According to HSE, trigonal PtNi$_{2}$O$_{6}$ in P$\bar{3}$1m has a theoretical band gap of 2.09 eV.

At the HSE level, KGa(SO4)2 in P-3 shows a theoretical band gap of 7.07 eV.

At the DD-r2SCANH level, Mg2SiO4 in Imma shows an excess of the least direct gap over the band gap by DD-r2SCANH of 0.03 eV.

At the DD-RSH-CAM with spin-orbit coupling level, orthorhombic Ag$_{2}$S in Cmcm shows a theoretical band gap of 1.96 eV. As measured, Ag2S (P21/c) has a band gap of 0.92 eV.

According to GGA-PBE, La4Ge3 in I-43d has a density of 6.21 g/cm³, an energy above competing phases of -31 meV/atom, a cohesive energy of 4.84 eV/atom and a states at Fermi level of 0.05 per eV per atom.

According to r²SCAN, tetragonal Ta$_{3}$Hf$_{2}$YbGe$_{3}$ in I4/mmm has a formation energy of -0.58 eV per atom.

At the rev-vdW-DF2 level, LiSbS2 in R-3m shows a magnetic moment of 0.00 μB per atom.

According to r²SCAN, tetragonal ClF$_{5}$ in I4 has a density of 2.48 g/cm³, an energy above competing phases of 5 meV/atom and a cohesive energy of 1.61 eV/atom.

According to PBEsol, at 300 K with vibrations, orthorhombic BeSiO$_{3}$ in Aem2 has a volume at 300 K with vibrations by PBEsol of 10.71 Å³ per atom.

At the r²SCAN level, tetragonal Fe$_{2}$MgCe$_{2}$ in P4/mbm shows a largest atomic moment of 2.58 μB, a magnetisation of 0.19 T and a size of the spin polarisation at Fermi level of 42 %.

According to r²SCAN, NaNiMnO4 in R-3m has a largest atomic moment of 2.73 μB, a magnetisation of 0.00 T and a size of the spin polarisation at Fermi level of 0.0 %.

According to HSEsol, braggite (Pt$_{3}$PdS$_{4}$) has a formation energy of -0.61 eV per atom.

According to r²SCAN, NdZn3As3 in P63/mmc (remark: 4f levels left out) has a theoretical band gap of 0.18 eV.

According to r²SCAN, TlCuMnS2 in Cc, No. 9 has a density of 5.86 g/cm³, an energy above competing phases of 43 meV/atom and a cohesive energy of 3.66 eV/atom.

According to r²SCAN, monoclinic Fe$_{2}$Ni$_{3}$ZnO$_{8}$ in Cm has a volume of 10.0 Å³ per atom.

At the r²SCAN level, rhombohedral Th$_{6}$Na$_{11}$CsF$_{36}$ in R3 shows a magnetic moment of 0.00 μB per atom.

According to r²SCAN, ZrCu2Be3 in P6/mmm has a magnetic moment of 0.00 μB per atom.

At the HSE level, tetragonal NbLuBa$_{2}$O$_{6}$ in I4/m shows a theoretical band gap of 4.54 eV.

At the r2SCAN+U level, tetragonal Fe$_{2}$Ca$_{2}$O$_{5}$ in P4mm shows a largest atomic moment of 3.72 μB, a magnetisation of 0.00 T and a lead of parallel spins over the best other order of -337.3 meV per magnetic atom. As measured, Fe2Ca2O5 (Pnma) has an ordered moment of 4.5 μB (for Fe, 4.2 K).

According to HSE, rhombohedral LaKO$_{2}$ in R$\bar{3}$m has a magnetic moment of 0.00 μB per atom.

At the r2SCAN+rVV10 level, monoclinic PdRb$_{4}$C$_{16}$Cl$_{6}$ in Pm shows a bulk modulus of 59 GPa.

According to r2SCAN+U, monoclinic VCrF$_{5}$ in C2/c has a theoretical least direct gap of 1.36 eV.

According to r²SCAN, NaRuO3 in Pnna has a density of 4.91 g/cm³ and a cohesive energy of 4.51 eV/atom.

At the r2SCAN+rVV10 level, monoclinic CuN$_{2}$O$_{6}$ in P2$_{1}$/c shows a density of 2.99 g/cm³, an energy above competing phases of 30 meV/atom and a cohesive energy of 3.81 eV/atom.

According to r²SCAN, rhombohedral Al$_{3}$Co$_{4}$NbGe in R3m has a volume of 12.8 Å³ per atom.

According to r²SCAN, rhombohedral Cu$_{3}$CsSe$_{2}$ in R$\bar{3}$m has a theoretical least direct gap of 1.24 eV.

At the r2SCAN+U level, KNiO2 in P3121 shows a formation energy of -1.14 eV per atom.

According to r²SCAN, rhombohedral Gd$_{4}$CON$_{2}$ in R$\bar{3}$m has a volume of 15.8 Å³ per atom.

According to r2SCAN+rVV10, orthorhombic InCa$_{2}$RbBr$_{6}$ in Pmn2$_{1}$ has a magnetic moment of 0.00 μB per atom.

According to r²SCAN, rhombohedral Sn$_{4}$AuNi$_{2}$ in R$\bar{3}$m has a formation energy of -0.18 eV per atom.

According to GGA-PBE, hexagonal TiO$_{2}$ in P6$_{2}$22 has a volume of 20.1 Å³ per atom. Experimentally, TiO2 (P42/mnm) has a volume of 10.39 Å³/atom (300 K, diffraction).

At the GGA-PBE level, monoclinic PdPrKO$_{3}$ in C2/m (remark: 4f moments left out) shows a magnetic moment of 0.00 μB per atom.